Calculated properties

- TiWCu4 [F-43m]: PET-OMat-S (machine-learned potential) longitudinal wave velocity of the polycrystalline aggregate 4.897 km/s, S-wave velocity of the polycrystalline material 2.471 km/s, Debye temperature ΘD from the average sound velocity 348.5 K
- gamma′-tetracobalt nitride, on the lattice of Mn4N: PET-OMat-S (machine-learned potential) longitudinal wave velocity of the polycrystalline aggregate 6.361 km/s, S-wave velocity of the polycrystalline material 3.448 km/s, Debye temperature ΘD from the average sound velocity 522.8 K
- MoV2 [Fd-3m]: PET-OMAD-S (machine-learned potential) longitudinal wave velocity of the polycrystalline aggregate 6.168 km/s, S-wave velocity of the polycrystalline material 2.908 km/s, Debye temperature ΘD from the average sound velocity 406.5 K
- LaPb3 [Pm-3m]: DFT (r2SCAN) longitudinal wave velocity of the polycrystalline aggregate 2.767 km/s, S-wave velocity of the polycrystalline material 1.416 km/s, Debye temperature ΘD from the average sound velocity 151.7 K
- TiCoBi [F-43m]: PET-OMat-S (machine-learned potential) longitudinal wave velocity of the polycrystalline aggregate 4.602 km/s, S-wave velocity of the polycrystalline material 2.466 km/s, Debye temperature ΘD from the average sound velocity 311.2 K
- mercury(II) phosphide [Pn-3m]: SevenNet-0 (machine-learned potential) longitudinal wave velocity of the polycrystalline aggregate 2.555 km/s, S-wave velocity of the polycrystalline material 0.548 km/s, Debye temperature ΘD from the average sound velocity 62.35 K
- CdPt3 [Pm-3m]: MACE-MPA-0 (machine-learned potential) longitudinal wave velocity of the polycrystalline aggregate 3.756 km/s, S-wave velocity of the polycrystalline material 1.817 km/s, Debye temperature ΘD from the average sound velocity 238.9 K
- rock salt tin(II) telluride: PET-OMat-S (machine-learned potential) longitudinal wave velocity of the polycrystalline aggregate 3.321 km/s, S-wave velocity of the polycrystalline material 1.840 km/s, Debye temperature ΘD from the average sound velocity 190.6 K; vs expt.: longitudinal speed of sound = 3005 m/s, or 3.005 km/s, transverse speed of sound = 1.838 km/s, Debye temperature = 132 K (cubic)
- FeCr2Te4 [Fd-3m]: MACE-MPA-0 (machine-learned potential) longitudinal wave velocity of the polycrystalline aggregate 3.312 km/s, S-wave velocity of the polycrystalline material 1.747 km/s, Debye temperature ΘD from the average sound velocity 196.4 K; vs expt.: FeCr2Te4 (C2/m): Debye temperature = 199 K (single crystal, calorimetric, T^3 term of the heat capacity)
- PtPdSi [F-43m], on the lattice of PtCoSi: PET-OMat-S (machine-learned potential) longitudinal wave velocity of the polycrystalline aggregate 5.556 km/s, S-wave velocity of the polycrystalline material 2.255 km/s, Debye temperature ΘD from the average sound velocity 315.7 K
- rock salt germanium monosulfide [Fm-3m]: DFT (LDA) longitudinal wave velocity of the polycrystalline aggregate 5.739 km/s, S-wave velocity of the polycrystalline material 3.505 km/s, Debye temperature ΘD from the average sound velocity 436.0 K
- ε-FeSi-type nickel monosilicide: MACE-MPA-0 (machine-learned potential) longitudinal wave velocity of the polycrystalline aggregate 6.545 km/s, S-wave velocity of the polycrystalline material 3.187 km/s, Debye temperature ΘD from the average sound velocity 476.5 K; vs expt.: NiSi (Pnma): Debye temperature = 497 K (single crystal, calorimetric, T^3 term of the low-temperature specific heat)
- Hg3Sb2P4 [P-43m]: MACE-MPA-0 (machine-learned potential) longitudinal wave velocity of the polycrystalline aggregate 2.954 km/s, S-wave velocity of the polycrystalline material 1.166 km/s, Debye temperature ΘD from the average sound velocity 131.8 K
- zirconium dialuminide [Fd-3m]: PET-MAD-S 1.6 (machine-learned potential) longitudinal wave velocity of the polycrystalline aggregate 7.260 km/s, S-wave velocity of the polycrystalline material 4.637 km/s, Debye temperature ΘD from the average sound velocity 585.2 K
- beta-tin Si [I41/amd]: SCC-DFTB (tight binding) longitudinal wave velocity of the polycrystalline aggregate 9.549 km/s, S-wave velocity of the polycrystalline material 5.409 km/s, Debye temperature ΘD from the average sound velocity 702.3 K; vs expt.: Si (Fd-3m): longitudinal speed of sound = 9 km/s (293 K), transverse speed of sound = 5.35 km/s (298 K, isotropic average from elastic moduli); Si (phase not stated): Debye temperature = 645 K (listed as high-temperature value)
- antiperovskite Sc3InC: DFT-PBEsol longitudinal wave velocity of the polycrystalline aggregate 6.845 km/s, S-wave velocity of the polycrystalline material 4.299 km/s, Debye temperature ΘD from the average sound velocity 534.8 K
- ordered Ga0.75Al0.25N [Pm]: DFT (r2SCAN) longitudinal wave velocity of the polycrystalline aggregate 8.111 km/s, S-wave velocity of the polycrystalline material 4.659 km/s, Debye temperature ΘD from the average sound velocity 690.0 K
- ordered Ga0.5Al0.5BN2 [Pm]: DFT-PBE longitudinal wave velocity of the polycrystalline aggregate 9.837 km/s, S-wave velocity of the polycrystalline material 5.557 km/s, Debye temperature ΘD from the average sound velocity 899.5 K
- B2 AlCo [Pm-3m]: MACE-MPA-0 (machine-learned potential) longitudinal wave velocity of the polycrystalline aggregate 7.475 km/s, S-wave velocity of the polycrystalline material 4.339 km/s, Debye temperature ΘD from the average sound velocity 633.7 K; vs expt.: Debye temperature = 630 K (calorimetric, adiabatic low-temperature calorimetry)
- Ca3AsF3 [Pm-3m]: PET-MAD-S 1.6 (machine-learned potential) longitudinal wave velocity of the polycrystalline aggregate 5.739 km/s, S-wave velocity of the polycrystalline material 3.502 km/s, Debye temperature ΘD from the average sound velocity 410.8 K
- Zr3VC4 [Pm-3m]: PET-OMat-S (machine-learned potential) longitudinal wave velocity of the polycrystalline aggregate 8.316 km/s, S-wave velocity of the polycrystalline material 5.034 km/s, Debye temperature ΘD from the average sound velocity 721.1 K
- L12 Zr3Al: EAM (force field) longitudinal wave velocity of the polycrystalline aggregate 4.545 km/s, S-wave velocity of the polycrystalline material 2.015 km/s, Debye temperature ΘD from the average sound velocity 240.3 K
- rock salt lithium chloride: PET-MAD-S 1.6 (machine-learned potential) longitudinal wave velocity of the polycrystalline aggregate 5.600 km/s, S-wave velocity of the polycrystalline material 3.308 km/s, Debye temperature ΘD from the average sound velocity 426.3 K; vs expt.: longitudinal speed of sound = 5.256 km/s (rock salt, 295 K, Hill average of single-crystal constants, ultrasonic pulse), transverse speed of sound = 3.052 km/s (rock salt, 295 K, Hill average of single-crystal constants, ultrasonic pulse), Debye temperature = 422 K
- fcc iridium [Fm-3m]: GFN1-xTB (tight binding) longitudinal wave velocity of the polycrystalline aggregate 4.167 km/s, S-wave velocity of the polycrystalline material 2.315 km/s, Debye temperature ΘD from the average sound velocity 309.6 K; vs expt.: longitudinal speed of sound = 5380 m/s, or 5.38 km/s (fcc, 293 K), transverse speed of sound = 3050 m/s (fcc), Debye temperature = 420 K (cubic)
- copper(II) selenide [F-43m]: SevenNet-0 (machine-learned potential) longitudinal wave velocity of the polycrystalline aggregate 4.001 km/s, S-wave velocity of the polycrystalline material 1.597 km/s, Debye temperature ΘD from the average sound velocity 195.7 K
- cubic SZO [Pm-3m], at 4.5 GPa: MACE-MPA-0 (machine-learned potential) longitudinal wave velocity of the polycrystalline aggregate 7.559 km/s, S-wave velocity of the polycrystalline material 4.216 km/s, Debye temperature ΘD from the average sound velocity 574.6 K
- Cu3Au-type PtNi3: EAM (force field) longitudinal wave velocity of the polycrystalline aggregate 4.757 km/s, S-wave velocity of the polycrystalline material 2.283 km/s, Debye temperature ΘD from the average sound velocity 339.0 K
- cubic rubidium calcium chloride: MACE-MPA-0 (machine-learned potential) longitudinal wave velocity of the polycrystalline aggregate 4.070 km/s, S-wave velocity of the polycrystalline material 2.244 km/s, Debye temperature ΘD from the average sound velocity 234.5 K
- Li2LaAl [Fm-3m]: MACE-MPA-0 (machine-learned potential) longitudinal wave velocity of the polycrystalline aggregate 5.145 km/s, S-wave velocity of the polycrystalline material 3.028 km/s, Debye temperature ΘD from the average sound velocity 362.0 K
- rock salt strontium telluride [Fm-3m]: PET-MAD-S 1.6+D3(BJ) (machine-learned potential) longitudinal wave velocity of the polycrystalline aggregate 3.718 km/s, S-wave velocity of the polycrystalline material 2.176 km/s, Debye temperature ΘD from the average sound velocity 216.1 K
- B1 magnesium sulfide: PET-OMAD-S (machine-learned potential) longitudinal wave velocity of the polycrystalline aggregate 7.293 km/s, S-wave velocity of the polycrystalline material 4.479 km/s, Debye temperature ΘD from the average sound velocity 568.5 K
- ZnAl2Se4 [Fd-3m]: PET-OMAD-S (machine-learned potential) longitudinal wave velocity of the polycrystalline aggregate 4.953 km/s, S-wave velocity of the polycrystalline material 2.725 km/s, Debye temperature ΘD from the average sound velocity 327.9 K